At the PET-OMat-S (machine-learned potential) level, stannite-type CuZn2InS4 shows an atomic volume of 21 Å3/atom. At the GGA-PBEsol level, a neutral Ti-on-Zn antisite defect (TiZn) in Ti3ZnN (#221) (35-atom cell, from the pure elements) shows a defect formation energy of 1.0 eV. At the r2SCAN meta-GGA level, Ti4Pd4Zn (#139) shows a length of lattice vector a of 8.464 angstrom and a unit cell dimension c of 3.836 angstrom. According to HSE06 hybrid DFT, ordered Al0.25In0.5Ga0.25P0.75Sb0.25 (#6) has a Hill-averaged shear modulus GH of 38.26 GPa, a polycrystalline Young's modulus (Hill) of 96.87 GPa, a ΔH_mix relative to In3GaP3Sb (Amm2) and Al3GaP3Sb (Amm2) of 5.445 meV atom⁻¹, a VRH Poisson's ratio of 0.266, a Vickers hardness predicted by an empirical model of 5.777 GPa and a polycrystalline P-wave velocity of 5.174 km/s. According to r2SCAN+D3(BJ)-ATM, Ta2Ti3C5 (#71) has a theoretical electronic band gap of 0.0 eV. According to DFT-LDA, a neutral Sb vacancy in CuSnSb (P3m1) (27-atom cell) has a DOS within ~0.4 eV of EF of 0.401 states/eV per atom. According to DFT-LDA, a neutral vacancy on the Te sublattice (VTe) (site 5 of 5) in Zr3SeTe5 (#156) (36-atom cell, from the pure elements) (remark: doubtful: it includes the strain energy of another functional's geometry) has a defect formation energy of 3.1 eV. According to r2SCAN meta-GGA, the (010) surface of Ga2AlAs3 (#9) (6.9 Å film) has an electron affinity of 3.7 eV. At the MACE-MPA-0 (machine-learned potential) level, Sr3GaSb3 (#14) shows an E_f of -0.9 eV/atom. According to GGA-PBEsol, the (100) surface of SrNbO3 (I4/mcm) (11.3 Å film) has a γ_surf of 1.4 J/m^2. At the r2SCAN meta-GGA level, a substitutional Ta impurity at the Hf site (TaHf) in Hf2Si (#140) (1 in 16) shows a DOS within ~0.4 eV of EF of 0.379 states/eV per atom. At the r2SCAN+D3(BJ) level, a 2D sheet of Hf2Zr2SnS10 (#12) (1 layer) shows an average nearest-neighbour interatomic distance of 2.535 angstrom, an out-of-plane distance between the outermost atoms of 3.218 angstrom, a length of lattice vector a of 3.657 angstrom and a unit-cell edge length b of 31.77 angstrom. At the PET-OMat-S (machine-learned potential) level, a neutral vacancy on the Ta sublattice (VTa) in TaIrCu4 (#216) (24-atom cell, from the pure elements) shows a defect formation energy of 3.5 eV. Experimentally, ScZn (Pm-3m) has a volume of 18.80 Å³/atom (diffraction). At the GGA-PBEsol level, B2 ScZn (Pm-3m) shows an atomic volume of 18 Å3/atom. At the HSE06 hybrid DFT level, a substitutional Ge impurity at the Si site (GeSi) in CaAl2Si2 (#194) (1 in 12) shows a ΔE_sub of -0.3 eV. According to GGA-PBEsol, the (001) surface of Nb6Mo5Ru (Immm) (13.5 Å film) has a γ_surf of 3.0 J/m^2. According to HISS, the (100) surface of CrPtNi3 (#12) (12.7 Å film) (remark: doubtful: it includes the strain energy of another functional's geometry) has a γ_surf of 2.0 J/m^2. At the GGA-PBEsol level, Ga6N2As3Sb (#25) shows an atomic volume of 19 Å3/atom. According to r2SCAN meta-GGA, a (110) film of MgPd2Cu (about 11 Å thick) has a DOS within ~0.2 eV of EF of 0.249 states/eV per atom. According to HISS, the (10-10) surface of CdCo2F6 (#162) (13.4 Å film) has a net magnetization of 0.7 μB per atom. According to r2SCAN+D3(BJ), a neutral vacancy on the In sublattice (VIn) (next to 1 Ga and 3 S) in ordered In0.5Ga0.5S0.5Se0.5 (#160) (32-atom cell) has an average outward breathing displacement of the defect's nearest neighbours of -0.040 angstrom and a max. displacement of host atoms of 0.649 angstrom. According to r2SCAN meta-GGA, the (111) surface of Y3Al (#221) (5.4 Å film) has an average nearest-neighbour interatomic distance of 3.153 angstrom, a separation of the film's two opposite outermost atomic planes of 2.867 angstrom and a minimum atomic pair distance r_min of 3.153 angstrom. According to WC, a substitutional H impurity at the N site (HN) (next to 2 Nb and 4 Ta) in TaNb2N3 (#11) (1 in 12) has a DOS within ~0.4 eV of EF of 0.341 states/eV per atom. At the r2SCAN meta-GGA level, Ba2Mg2AlGa (Imma) shows an atomic volume of 32 Å3/atom.